DFT results

We ran MACE-MPA-0 (machine-learned potential) on GeNi2Pd4Sn2 in Pm and found that its Debye temperature Θ_D from the average sound velocity is 223.3 K.
We ran PBE+D3(BJ) on alpha-Bi2O5Se and found that its cell parameter a is 11.39 Å, its unit-cell parameter b is 16.42 Å and its unit-cell edge length c is 5.524 Å. In experiments on it, a = 11.425, b = 16.244, c = 5.487 Å (293 K, diffraction, on the paper's own axes).
When the LaNbO8Si2 (100) surface in I-4m2 (3.5 Å film) is calculated with WC, the E_vac − E_CBM is 5.49 eV.
When F substituting for O (4-fold site) in Na4SeSO8 in F222 (1 in 16) is calculated with r2SCAN, the cell parameter a is 6.115 Å, the unit-cell parameter b is 10.02 Å, the unit-cell edge length c is 12.28 Å, the mean dopant–nearest-neighbour distance is 2.186 Å and the ΔV/V (per-atom volumes) is 2.040 %.
We ran PBEsol on the (010) surface of Na2Zn2S3 in P21/c (3.5 Å film) and found that its E_vac − E_VBM is 4.77 eV.
When the anatase HfO2 (001) surface in I4_1/amd (10.5 Å film) is calculated with PBEsol, the E_vac − E_CBM is 2.39 eV. Experimentally, HfO2 (phase not stated) has an electron affinity of 2.7 eV.
We ran rev-vdW-DF2 on the point defect Te_I in demicheleite-(I) (BiIS) (1 in 8) and found that its substitution energy is 1.87 eV.
We ran rev-vdW-DF2 on the point defect In_Hf in HfSe2 in P-3m1 (under -1.5% of biaxial strain in the (0001) plane, 1 in 9) (remark: doubtful: it includes the strain energy of another functional's geometry) and found that its substitution energy is 3.80 eV.
We ran PBE on ordered Sc0.5Al0.5N in P4/mmm and found that its shear modulus (VRH average) is 166.5 GPa, its modulus of elasticity (Hill average) is 396.3 GPa, its mixing energy relative to ScN and AlN in the Fm-3m structure is 182.9 meV atom⁻¹, its Poisson's ratio ν_H in the Hill approximation is 0.190, its longitudinal wave speed c_L in a polycrystal is 10.33 km/s and its polycrystalline transverse sound velocity is 6.393 km/s.
We ran LDA on S3SbTl3 in R3m and found that its calculated bandgap is 1.42 eV. In experiments on it, the band gap is 1.48 eV (direct).
When a free-standing 2D crystal of O4SnZr is calculated with r2SCAN, the E_vac − E_VBM is 8.38 eV.
When the 4H-CSi (10-10) surface (10.7 Å film, hydrogen-capped) is calculated with HSE06@PBE, the calculated E_g^dir is 3.585 eV. In experiments on bulk CSi (cubic, F-43m), the smallest direct gap is 6.0 eV (300 K).